Calculated properties

When Rb4SSe (space group P4/mmm, tetragonal) is calculated with optB88-vdW, the computed widest gap near the Fermi level is 1.716 eV and the computed gap between filled and empty levels is 1.716 eV. When a neutral Al-on-Ga antisite (AlGa) (site 3 of 4) in Ga2AlPSb2 (space group P1, triclinic) (36 atoms per supercell) is calculated with HSE06, the computed widest gap near the Fermi level is 0.971 eV and the computed gap between filled and empty levels is 0.971 eV. We ran HSE06 on a neutral Ge vacancy (next to 1 S, 3 Se and 2 Te) in Ge5S2Se2Te (space group Cm) (30-atom cell) and found that its computed widest gap near the Fermi level is 0.480 eV and its computed gap between filled and empty levels is 0.000 eV. We ran HSE06 on BiRhF6 (space group R-3, rhombohedral) (remark: doubtful: it relaxed to a cell whose proportions differ from the given one's by over 8%) and found that its computed widest gap near the Fermi level is 3.744 eV and its computed gap between filled and empty levels is 3.744 eV. We ran GW (G₀W₀@HSE06) on Ba4Ta2O9 (space group P63/m) and found that its computed widest gap near the Fermi level is 5.872 eV and its computed gap between filled and empty levels is 5.872 eV. We ran HSE06 on neutral interstitial C (C(i)) in Si6C5Ge (space group C222, orthorhombic) (72 atoms per supercell) and found that its computed widest gap near the Fermi level is 0.351 eV and its computed gap between filled and empty levels is 0.351 eV. We ran HSE06 on a Mn-on-Co substitution (MnCo) (site 1 of 2) in YCo3O6 (space group C2/m, monoclinic) (1-in-9 replacement) (remark: doubtful) and found that its computed widest gap near the Fermi level is 2.548 eV. When a Se-on-vanadium substitution (Se(V)) in InVO4 (space group Cmcm, orthorhombic) (1-in-6 replacement) is calculated with HSE06, the computed widest gap near the Fermi level is 1.818 eV, the computed gap between filled and empty levels is 1.818 eV, the net spin moment of the cell is 1 μB and the largest spin moment on one atom is 0.250 μB. We ran HSE06 on a neutral Sr-site vacancy (VSr) in double perovskite Sr2CoNbO6 (space group Fm-3m, cubic) (40 atoms per supercell) and found that its computed widest gap near the Fermi level is 2.747 eV, its computed gap between filled and empty levels is 0.000 eV, its net spin moment of the cell is 2 μB and its largest spin moment on one atom is 0.123 μB. When In substituting for Zn in ZnGeO3 (space group Pnma) (1 in 8) is calculated with HSE06, the computed widest gap near the Fermi level is 3.370 eV and the computed gap between filled and empty levels is 0.000 eV. We ran DD-RSH-CAM on a neutral Sc-on-K antisite (site 1 of 2) in K3ScCl6 (space group R-3) (30-atom cell) and found that its computed widest gap near the Fermi level is 4.349 eV, its computed gap between filled and empty levels is 1.975 eV, its net spin moment of the cell is 2 μB and its largest spin moment on one atom is 0.693 μB. When Au substituting for Ag (site 1 of 2) in Ag3PSe4 (space group Pmn21) (16.7% Au) is calculated with HSE06 (remark: doubtful: this method may have relaxed the cell to another structure than the given one), the computed widest gap near the Fermi level is 1.194 eV and the computed gap between filled and empty levels is 1.194 eV. When an Ag-on-Zn substitution (Ag(Zn)) (site 2 of 2) in Zn3V2O8 (space group Cmce, orthorhombic) (1-in-6 replacement) is calculated with HSE06, the computed widest gap near the Fermi level is 1.876 eV, the computed gap between filled and empty levels is 1.876 eV, the net spin moment of the cell is 1 μB and the largest spin moment on one atom is 0.542 μB. When undoped Zn3V2O8 (Cmce) is measured, the band gap is 2.96 eV (powder, UV-vis absorption edge with integrating sphere). When ilmenite-type ZnTiO3 is calculated with WC, the computed widest gap near the Fermi level is 3.135 eV and the computed gap between filled and empty levels is 3.135 eV. Experimentally, it has a band gap of 3.1 eV. When neutral interstitial He (He(i)) in Ca4PAsBr2 (space group P2/m, monoclinic) (32 atoms per supercell) is calculated with GW (G₀W₀@r2SCAN), the computed widest gap near the Fermi level is 2.872 eV and the computed gap between filled and empty levels is 2.872 eV. We ran mBJ on a Ga-on-Ge substitution (GaGe) in Ge2SiN4 (space group I41/amd, tetragonal) (1-in-8 replacement) (remark: doubtful) and found that its computed widest gap near the Fermi level is 2.408 eV.